| Formula | Space group | Case | Method | Remark | Result | measured |
|---|---|---|---|---|---|---|
| monoclinic Ge4S2SeTe | Pm | ε_biax = -1% in the (001) plane | rev-vdW-DF2 | doubtful | elastic strain energy 1.674 meV/atom | - |
| cubic Sc3YN | Pm-3m | - | PET-OMat-S (machine-learned potential) | - | volume 20 A^3/atom | - |
| LaCrGe3 | P63/mmc | -3% biaxial strain in the (0001) plane, other dimensions held | LDA | - | magnetic moment per atom 0.2 Bohr magnetons per atom | unstrained LaCrGe3 (hexagonal, P63/mmc): saturation moment per atom 0.25 μB |
| TiPtSe2Te2 | - | 2D form, uniaxial strain of +4% parallel to the shortest primitive vector | r2SCAN | - | lateral strain ε_lat (in-plane) -0.710 % | - |
| trigonal Au2BiScO4 | P-3m1 | ε_biax = -1.5% in the (0001) plane | r2SCAN | - | unit cell dimension a 3.389 Å; mass per unit volume 9.432 g/cc; average nearest-neighbor distance 2.090 Å; minimum distance from Sc to its nearest neighbors 2.169 Å; maximum distance from Sc to its first-shell neighbors 2.169 Å; strain component in the direction normal to (0001) 1.127 % | - |
| B2 NiAl | Pm-3m | -2.4% uniaxial strain along [001] | r2SCAN | - | electronic density of states near the Fermi level (within about 0.2 eV) 0.399 states/eV per atom; mean magnitude of the group velocity on the Fermi surface 7.571 10⁵ m/s; σ (uniaxial, tension positive) -2.205 GPa | - |
| Ge4SSe3 | Pm | -2% biaxial strain in the (001) plane | LDA | - | directionally averaged hole effective mass (harmonic mean) 0.282 m0 | - |
| trigonal Ga3P2As | P3m1 | pressure: 8 GPa | GFN1-xTB (tight binding) | - | volume 21 A^3/atom | - |
| trigonal PbZnSSe | P3m1 | - | HSE06@PBE | - | calculated Eg (direct) 2.070 eV | - |
| rhombohedral RbLuSe2 | R-3m | uniaxial strain ∥ [0001]: -1.5% | PBE | - | calculated Eg (direct) 2.719 eV | - |
| tetragonal Ca2ScVO6 | I4/m | ε_biax = +1% in the (001) plane | PBE | - | elastic strain energy 1.770 meV/atom; average in-plane normal stress (+ tensile, − compressive) 2.513 GPa | - |
| orthorhombic GeSiO4 | Cmmm | - | PBEsol | - | lowest ω_opt(Γ) (< 0 if imaginary) 179.0 cm^-1 | - |
| tetragonal Pb2TaSnO6 | P4/mmm | - | LDA | - | electronic density of states near the Fermi level (within about 0.2 eV) 0.295 states/eV per atom | - |
| wurtzite SiC | - | ε_biax = +2% in the (0001) plane | GW (G0W0 from PBE) | - | calculated band gap 3.3 eV | unstrained SiC (2H, P63mc): band gap 3.3 eV |
| monoclinic Pb3Zr2TiO9 | Pm | ε_biax = -0.8% in the (010) plane | PBEsol | - | calculated band gap 2.5 eV | - |
| beta-Na3SbS4 | - | - | HSE06@PBE | - | calculated band gap 3.0 eV | - |